First-principles data

When the Er-Gd-Fe compound ErGdFe4 (P-3m1, No. 164) is calculated with PBE+U, the heat of formation is -0.06 eV per atom.
We ran DFT (r2SCAN) on Ta4BC (I422, No. 97) and found that its average volume per atom is 13.2 Å3/atom.
We ran DFT (PBEsol) on HfZrNbN3 (I4mm) (+2% biaxial strain in the (001) plane) and found that its length of lattice vector a is 3.225 Å, its c is 13.39 Å, its calculated density is 9.652 g/cm3, its average nearest-neighbor distance ⟨d_NN⟩ is 2.204 Å, its distance from zirconium to the closest atom in its first coordination shell is 2.182 Å and its longest Zr–neighbour distance in the first coordination sphere is 2.312 Å.
We ran SevenNet-0 (machine-learned potential) on ordered Sc0.5Al0.5N (P4/mmm, No. 123) and found that its heat of formation is -1.46 eV per atom.
When B2NAs (P-4m2) (+0.5% biaxial strain in the (110) plane) is calculated with DFT (r2SCAN), the lowest zone-center optical phonon frequency (negative if imaginary) is 321.5 cm^-1.
When the La-Fe-Co compound La5Fe6Co13 (R-3m, No. 166) is calculated with DFT (PBE), the length of lattice vector a is 5.119 Å and the c is 48.66 Å.
When Si (Fd-3m) at ambient pressure is measured, the electronic permittivity is 11.9 (300 K) and the refractive index is 3.4218 (at 5500 nm, 295 K, minimum-deviation prism refractometry at 5.5 µm). We ran DFT (PBEsol) on diamond-cubic Si (Fd-3m) (at 1.5 GPa) and found that its one-third of the trace of the high-frequency dielectric tensor is 13.30, its directionally averaged long-wavelength refractive index is 3.647 and its n_e − n_o is 0.000.
We ran DFT (PBE) on sodium platinum oxide (Na2PtO2) (Immm, No. 71) (under biaxial strain of -2.4% in the (001) plane) and found that its hole effective mass m_h* harmonically averaged over directions is 2.267 m_0, its energy relative to the unstrained structure is 8.847 meV per atom and its average in-plane stress (σ_xx + σ_yy)/2 (tensile > 0) is -4.056 GPa.
When ordered In0.5Al0.5Sb (P-4m2, No. 115) is calculated with revPBE, the bulk modulus is 41 GPa.
When copper palladium hydride (Cu2PdH2) (I4/mmm, No. 139) is calculated with DFT (LDA), the N(E) within ~0.2 eV of E_F is 0.233 states/eV per atom.
We ran DFT (PBEsol) on indium gallium aluminum phosphide (InGa2Al2P5) (R3m, No. 160) (under biaxial strain of +1.5% in the (11-20) plane) and found that its average volume per atom is 21.7 Å3/atom.
We ran AM05 on CaZrO3 (P4mm) (remark: doubtful) and found that its hole effective mass m_h* harmonically averaged over directions is 1.624 m_0.
We ran DFT (PBEsol) on Ru2Co2NiSi10 (Cm) (+2% biaxial strain in the (001) plane) and found that its length of lattice vector a is 12.03 Å, its unit-cell parameter b is 5.910 Å, its c is 8.266 Å, its calculated density is 5.356 g/cm3, its average nearest-neighbor distance ⟨d_NN⟩ is 2.332 Å and its distance from cobalt to the closest atom in its first coordination shell is 2.312 Å.
When an isolated sheet of VTaAs2Br2 is calculated with DFT (PBEsol), the total magnetic moment per atom is 0.18 μB per atom.
We ran PET-OMat-S (machine-learned potential) on rammelsbergite (NiAs2) (Pnnm) (+2.4% uniaxial strain along [010]) and found that its energy relative to the unstrained structure is 5.942 meV per atom and its uniaxial stress (tension positive) is 4.885 GPa.
When Ta2O5 (Cmmm) (+1% biaxial strain in the (100) plane) is calculated with PET-MAD-S 1.6 (machine-learned potential), the energy relative to the unstrained structure is 4.072 meV per atom and the average in-plane stress (σ_xx + σ_yy)/2 (tensile > 0) is 4.646 GPa.
When Li2SeO (P-6m2, No. 187) is calculated with SevenNet-0 (machine-learned potential) (remark: doubtful: it relaxed to a cell whose proportions differ from the given one's by over 8%), the average volume per atom is 13.4 Å3/atom.
When strontium tin niobium oxide (Sr2SnNbO6) (P4/mmm, No. 123) is calculated with DFT (r2SCAN), the calculated density is 5.996 g/cm3, the average nearest-neighbor distance ⟨d_NN⟩ is 2.193 Å, the length of lattice vector a is 4.048 Å, the c is 8.162 Å and the ⟨d⟩ from the Sn site to its 6 NNs is 2.032 Å.
We ran SevenNet-l3i5 (machine-learned potential) on sodium lithium tantalum oxide (NaLiTa2O6) (R32, No. 155) and found that its average volume per atom is 11.6 Å3/atom.
We ran r2SCAN+rVV10 on lead tungsten selenide (PbWSe4) (P2/m, No. 10) and found that its N(E) within ~0.2 eV of E_F is 0.323 states/eV per atom.
When hafnium titanium vanadium nitride (HfTiVN3) (P-3m1, No. 164) (with the lattice vectors of HfTiNbN3) is calculated with DFT (r2SCAN), the calculated band gap is 0.00 eV.
When lead hafnium zirconium oxide (Pb2HfZrO6) (R3m, No. 160) (+2.4% biaxial strain in (11-20), no Poisson relaxation) is calculated with vdW-DF-cx, the effective mass of electrons is 0.40 m_0.
When calcium titanium molybdenum oxide (Ca2TiMoO6) (Fm-3m, No. 225) is calculated with DFT (PBEsol), the N(E) within ~0.2 eV of E_F is 0.326 states/eV per atom.
When Ba3Hf2SnO9 (P4/mmm) is calculated with MACE-MPA-0 (machine-learned potential), the heat of formation is -3.13 eV per atom.
When the Ca-Zr-Rh-In compound CaZrRh2In10 (Pmmm, No. 47) (under uniaxial strain of -3.6% in the [001] direction, other dimensions fixed) is calculated with DFT (PBE), the N(E) within ~0.4 eV of E_F is 0.395 states/eV per atom, the energy relative to the unstrained structure is 11.48 meV per atom and the uniaxial stress (tension positive) is -4.656 GPa.
When the Rb-Fe-Bi compound RbFe2Bi2 (I4/mmm, No. 139) (AFM stacking of FM (001) layers) is calculated with DFT (PBEsol), the N(E) within ~0.4 eV of E_F is 0.535 states/eV per atom and the maximum local spin moment is 2.240 Bohr magnetons.
Experiment gives Ba (Im-3m) a volume of 63.44 Å³/atom (300 K, diffraction). We ran optB86b-vdW on elemental barium-I and found that its average volume per atom is 58.4 Å3/atom.
We ran DFT (LDA) on ordered Cd0.8Hg0.2Te (Imm2, No. 44) ([100] axis strained uniaxially by +1%) and found that its effective mass of electrons is 0.03 m_0.
When AlAs (aluminium arsenide) (under biaxial strain of -0.75% in the (001) plane) is calculated with PBE+D3(BJ), the energy relative to the unstrained structure is 0.883 meV per atom and the average in-plane stress (σ_xx + σ_yy)/2 (tensile > 0) is -0.834 GPa.
When Sn4Ge2SeTe5 (P3m1, No. 156) is calculated with DFT (PBE), the length of lattice vector a is 4.368 Å, the c is 22.16 Å, the calculated density is 6.063 g/cm3, the average nearest-neighbor distance ⟨d_NN⟩ is 2.975 Å, the distance from tin to the closest atom in its first coordination shell is 2.899 Å and the longest Sn–neighbour distance in the first coordination sphere is 3.370 Å.
When ordered Sn0.1Si0.4Ge0.5 (I-4m2, No. 119) (under biaxial strain of -1.2% in the (001) plane) is calculated with PET-OMat-S (machine-learned potential), the lowest zone-center optical phonon frequency (negative if imaginary) is 52.71 cm^-1.
We ran DFT (PBEsol) on TiSiC2 (P3m1) (+0.8% biaxial strain in the (11-20) plane) and found that its energy relative to the unstrained structure is 1.124 meV per atom and its average in-plane stress (σ_xx + σ_yy)/2 (tensile > 0) is 2.430 GPa.